- HfSSe3Sn, atomically thin sheet, on the lattice of HfTiSSe3: PBE mean distance to the nearest neighbour 2.594 Å, height between the outermost atoms 3.945 Å, mean distance from the Sn site to its 6 nearest neighbours 2.680 Å
- fcc calcium metal: PBE density 1.574 g/cm³, mean distance to the nearest neighbour 3.910 Å, lattice constant a 5.530 Å, mean distance from the Ca site to its 12 nearest neighbours 3.910 Å [experimental value: density 1.55 g/cm³ (fc cubic, 293 K), a = 5.588 Å (fcc)]
- La6PbSn in No. 123: PBE volume 33 Å³/atom
- GeO8Ti3 in No. 6, -1% uniaxial strain along [010]: PBEsol (remark: doubtful) electron effective mass 1.76 m_e
- CoSb6Te2 in No. 189, at 1 GPa: LDA volume 25 Å³/atom
- CdPbSSe in No. 160, +1% biaxial strain in the (11-20) plane: PBEsol volume 24 Å³/atom
- AgAu2CuNa12O8 in No. 38, -2% biaxial strain in the (001) plane: PBE calculated smallest direct gap 1.528 eV
- zinc monoantimonide in No. 191: PBEsol volume 23 Å³/atom [experimental value: ZnSb (Pbca): volume 24.41 Å³/atom (diffraction)]